Task: estimate the r2SCAN+rVV10 result for C4O4N4Cl2 (space group P21/c).
Answer: volume 13.7 Å³/atom
Measurements on it find a volume of 13.96 Å³/atom (150 K, diffraction).

Q: What does HSE06 give for cubic K₃SbO₃ (space group P2₁3)?
A: The calculated least direct gap is 4.41 eV, the calculated band gap with spin-orbit coupling is 4.39 eV and the calculated least direct gap with spin-orbit coupling is 4.39 eV.

Q: What does r²SCAN give for tetragonal Ca₂Ni₄AsP₃ (space group P-4m2)?
A: The interband ε2 (0.5 eV) is 57, the interband ε2 (0.75 eV) is 46, the interband ε2 (1 eV) is 32, the interband ε2 (1.25 eV) is 22, the interband ε2 (1.5 eV) is 15 and the interband ε2 (2 eV) is 9.8.

Task: estimate the r²SCAN result for orthorhombic La₃NiAu₃ (space group Imm2).
Answer: calculated band gap 0.00 eV

Q: What does r²SCAN give for monoclinic Ba₃V₄O₁₃ (space group C2/c)?
A: The mean Bader basin volume (Ba) is 24.7 Å³, the mean Bader basin volume (V) is 7.8 Å³ and the mean Bader basin volume (O) is 17.8 Å³.

Task: estimate the r²SCAN result for orthorhombic ordered Hf₀.₁₂₅Zr₀.₈₇₅ (space group Immm).
Answer: plasma frequency 2.79 eV, rms Fermi velocity 2.56 ×10⁵ m/s, resistivity times mean free path 17.6 ×10⁻¹⁶ Ω m², lowest plasma frequency 2.65 eV, highest plasma frequency 2.89 eV and resistivity times mean free path along best axis 16.7 ×10⁻¹⁶ Ω m²

Task: estimate the r²SCAN result for AgAuTe2 (space group P4/mmm).
Answer: states at the Fermi level 0.49 per eV per atom

Q: What does r²SCAN give for tetragonal CaMg₉Rh₂ (space group I4₁/amd)?
A: The width of hyperbolic range is 0.00 eV and the mean interband ε2 from 800 to 2500 nm is 55.

Q: What does r2SCAN+rVV10 give for trigonal Cs₂KAt₃ (space group P-3m1)?
A: The energy above hull is 33 meV/atom, the density is 4.69 g/cm³ and the formation energy with spin-orbit coupling is -1.429 eV/atom.

Task: estimate the r²SCAN result for Y2IrSn2 (space group C2/m).
Answer: bulk modulus 90 GPa

Task: estimate the r²SCAN result for hexagonal CaPdSb (space group P-6m2).
Answer: electrons per atom (filled shells, Pd 4d) 9.5, band centre from the Fermi level (filled shells, Pd 4d) -2.85 eV, electrons per atom (filled shells, Sb 5s) 1.7, band centre from the Fermi level (filled shells, Sb 5s) -9.68 eV, electrons per atom (filled shells, Sb 5p) 4.1 and band centre from the Fermi level (filled shells, Sb 5p) -2.83 eV

Task: estimate the r²SCAN result for CoRuP4 (space group P2/m).
Answer: quadrupole coupling size (Ru) 191 MHz and highest NQR line (Ru) 51.4 MHz